DFT results

crystal & space group & system & theory & result & observed \\
\hline
CuBC4N4 & P-43m, cubic & -1.5% uniaxial strain along [001] & r²SCAN+D4 & lowest zone-centre optic mode frequency (negative when imaginary) 76.39 cm-1; average high-frequency dielectric constant 3.141; orientationally averaged refractive index in the long-wavelength limit 1.772; linear birefringence (e-ray index minus o-ray index) -0.016 & - \\
MgZn2Ga2O6 & R3m, rhombohedral & - & SevenNet-l3i5 (machine-learned potential) & lowest zone-centre optic mode frequency (negative when imaginary) 56.80 cm-1 & - \\
thortveitite-type Y2Si2O7 & - & - & r2SCAN meta-GGA & lowest zone-centre optic mode frequency (negative when imaginary) 110.9 cm-1; κl,avg (300 K) 9.099 W/m·K; direction-averaged lattice contribution to the thermal conductivity at 300 K with every element isotopically pure 9.112 W/m·K & thermal conductivity = 6.3 W/(m K) (polycrystal, 295 K, steady-state thermoreflectance) \\
CdHg3ZnS5 & R3m, rhombohedral & at 2 GPa & PET-OMat-S (machine-learned potential) & lowest zone-centre optic mode frequency (negative when imaginary) 20.80 cm-1 & - \\